Computed values

ordered Hf₀.₅Zr₀.₅O₂ (Pmmn)
functional: GGA-PBEsol
formation energy: -3.6 eV/atom

PtTiSi (Pnma)
functional: GGA-PBEsol
remark: doubtful: it includes the strain energy of another functional's geometry
formation energy: -1.1 eV/atom

cubic perovskite SnCsCl₃
functional: GGA-PBEsol
formation energy: -1.5 eV/atom

TaFePb₂O₆ (Fm-3m)
functional: GGA-PBE
remark: not the ground state; doubtful: it includes the strain energy of another functional's geometry
formation energy: -1.7 eV/atom

ScCuSi (P-62m)
functional: vdW-DF2
formation energy: -0.5 eV/atom

Co₂FeBe (Fm-3m)
functional: rev-vdW-DF2
formation energy: -0.2 eV/atom

In₃PAsSb (Cm)
functional: GGA-PBEsol
formation energy: -0.2 eV/atom

Nb2VSn (Ama2)
functional: AM05
formation energy: -0.2 eV/atom

NiSi (Pmmn)
functional: GGA-PBE
formation energy: -0.4 eV/atom
expt.: NiSi (Pnma): formation enthalpy = -86.3 kJ/mol

Ge₂BiSbTe₂Se₃ (Cm)
functional: DFT-LDA
remark: doubtful: it includes the strain energy of another functional's geometry
formation energy: -0.2 eV/atom

orthorhombic SnSe (Pnma), 2D form, 1-layer slab
functional: optB86b-vdW
formation energy: -0.3 eV/atom

PdCuSiGe3 (R3m)
functional: r2SCAN+rVV10
formation energy: 0.0 eV/atom